SnKP (No. 186) was studied in r2SCAN+rVV10, where its average volume per atom equals 29 Å³/atom.
Within r2SCAN, Cu4Y3Si4 (No. 71) is found to have an average volume per atom of 17 Å³/atom.
BiZn2VO6 (Pnma) was studied in r2SCAN+rVV10, where its average volume per atom equals 13 Å³/atom.
Within HSE06+D3, LiRbTe (No. 129) is found to have an average volume per atom of 30 Å³/atom.
LaBi4Fe5O15 (P1) was studied in r2SCAN+U, where its average volume per atom equals 12 Å³/atom.
Within r2SCAN, LiPN2 (I-42d) is found to have an average volume per atom of 9 Å³/atom. In experiments on it, the volume is 9.31 Å³/atom (diffraction).
Within r2SCAN, antiperovskite SnBa3O is found to have an average volume per atom of 33 Å³/atom. In experiments on it, the volume is 32.34 Å³/atom (diffraction).
SbTeSe4 (P2/m) was studied in r2SCAN+rVV10, where its average volume per atom equals 27 Å³/atom.
Within r2SCAN, NiMnSi (No. 62) is found to have an average volume per atom of 12 Å³/atom.
Within r2SCAN+U, Ti2VP3O12 (No. 161) is found to have an average volume per atom of 12 Å³/atom.
BiIn4Sb3 (No. 215) was studied in r2SCAN+rVV10, where its average volume per atom equals 35 Å³/atom.
sodium tellurate(IV) (Na2TeO3) (No. 147) was studied in HSE06, where its average volume per atom equals 15 Å³/atom. Experiment gives Na2TeO3 (P21/c) a volume of 14.67 Å³/atom (diffraction).
Within HSE06, Al2CuAgS4 (No. 121) is found to have an average volume per atom of 20 Å³/atom.
Within optB86b-vdW, Ti3Si2 (No. 127) is found to have an average volume per atom of 15 Å³/atom.
Within r2SCAN+rVV10, CeTe2I2 (No. 12) is found to have an average volume per atom of 40 Å³/atom.
Within r2SCAN, W11Ta5 (No. 6) is found to have an average volume per atom of 16 Å³/atom.
Within r2SCAN, GaSiO3 (No. 88) (no spin) is found to have an average volume per atom of 16 Å³/atom.
ordered MgSiSb0.5P1.5 (No. 5) was studied in r2SCAN, where its average volume per atom equals 23 Å³/atom.
Ni2Ta4N (No. 227) was studied in r2SCAN, where its average volume per atom equals 14 Å³/atom.
Within r2SCAN, CoMnB2 (No. 26) is found to have an average volume per atom of 8 Å³/atom.
Within r2SCAN, Os3Si7 (No. 229) is found to have an average volume per atom of 15 Å³/atom.
MnSr2O4 (No. 139) was studied in r2SCAN, where its average volume per atom equals 13 Å³/atom. In the lab, MnSr2O4 (I4/mmm) shows a volume of 12.80 Å³/atom (diffraction).
Within r2SCAN+rVV10, Dy2CN3Br (No. 65) is found to have an average volume per atom of 16 Å³/atom.
Within r2SCAN+rVV10, Be2Nb (No. 227) is found to have an average volume per atom of 12 Å³/atom.